Calculated properties

When ordered Mg0.5Zn0.5O [Pmc2_1] is calculated with MACE-MPA-0 (machine-learned potential), the total-energy difference E − E(ordered P3m1) is -4.602 meV/atom. When ordered Cd0.5Zn0.5S [P6_3mc] (P3m1-ordered, unlike-pair fraction 50%) is calculated with r2SCAN, the average volume per atom is 22.4 Å³ per atom. When PbTi2SnO6 [P4/mmm] is calculated with MACE-MPA-0 (machine-learned potential), the average volume per atom is 12.4 Å³ per atom. We ran PBEsol on Fe2Co3Ni3 [P4mm] and found that its net magnetic moment μ is 1.46 μ_B/atom. We ran MACE-MPA-0+D3(BJ) (machine-learned potential) on ordered In0.5Ga0.5S [P-6m2] (+1.5% isotropic strain within the (0001) plane) and found that its min. optical phonon freq. at Γ (imag. as negative) is 23.04 cm-1. We ran PBE+U on CsBeCrF6 [P21/m] and found that its heat of formation is -3.18 eV/atom. When TaMoN2 [Pmm2] is calculated with MACE-MPA-0 (machine-learned potential), the bulk modulus is 418 GPa. When W2TeO9 [Cmmm] (-3.6% strain applied along the [001] axis) is calculated with HSE06@PBE, the calculated Eg^dir is 3.066 eV. We ran PBE on TaWC [C2/m] (-3.6% isotropic strain within the (001) plane) and found that its calculated bandgap is 0.00 eV. We ran PBEsol on PdNiSi2 [Pmc21] (-1.6% uniaxial strain along [100]) (remark: doubtful) and found that its E_strain is 1.180 meV/atom. We ran PBEsol on ScInO3 [P6_3/mmc] (+1.5% isotropic strain within the (10-10) plane) and found that its E_strain is 3.557 meV/atom and its ⟨σ∥⟩ (tension positive) is 3.154 GPa. When ordered Sc0.5Ga0.5N [R3m] (at 1.5 GPa) is calculated with PBEsol, the average volume per atom is 12.7 Å³ per atom. We ran AM05 on AlBN2 [P3m1] (at 4 GPa) and found that its direction-averaged hole mass mh (harmonic mean) is 0.861 m0. When Hf2Zr3O10 [I4/mmm] is calculated with PBE, the electron effective mass is 0.90 m0. When Pt2PbSi [Pmc21] is calculated with r2SCAN, the N(E) within ~0.2 eV of EF is 0.398 states/eV per atom. We ran PET-OMAD-S (machine-learned potential) on TaCuAl2 [I4/mmm] (remark: without LO-TO splitting) and found that its highest phonon wavenumber at q = 0 (without LO–TO splitting) is 336 cm-1. When Sr3FeN3 [P6_3/m] is calculated with PBE, the N(E) within ~0.4 eV of EF is 0.244 states/eV per atom and the maximum spin magnetic moment on a single atom is 1.450 μB. We ran r2SCAN on Cu3BiS3 [P212121] (-3.6% biaxial strain in the (100) plane) and found that its calculated Eg^dir is 0.553 eV. Experiment gives Cu3BiS3 (P212121) a smallest direct gap of 1.18 eV (film, 80 K, optical absorption onset). When AuCu2 [I4/mmm] is calculated with PBEsol, the average volume per atom is 13.3 Å³ per atom. When B2 ZrRh is calculated with PBE (remark: without LO-TO splitting), the highest phonon wavenumber at q = 0 (without LO–TO splitting) is 154 cm-1. When Sr3Mn2O7 [I4/mmm] is calculated with revPBE, the average volume per atom is 12.8 Å³ per atom. We ran PBEsol on hexagonal GeO2 (+3% equibiaxial strain in (0001), other strain components zero) and found that its calculated bandgap is 3.27 eV. Measurements on unstrained GeO2 (hexagonal, quartz type, P3121) find a band gap of 6.6 eV. When Fe2OSe [R-3m] is calculated with LDA (remark: not the ground state), the N(E) within ~0.2 eV of EF is 0.894 states/eV per atom, the average Fermi velocity is 2.282 10⁵ m/s, the spin polarization ratio near the Fermi energy is -51.60 % and the maximum spin magnetic moment on a single atom is 2.734 μB. When cubic antiperovskite Na3OCl (+2% isotropic strain within the (001) plane) is calculated with LDA, the min. optical phonon freq. at Γ (imag. as negative) is 65.30 cm-1, the mean clamped-ion dielectric constant is 2.976, the static refractive index n(0) averaged over directions is 1.725 and the birefringence (ne − no) is -0.006.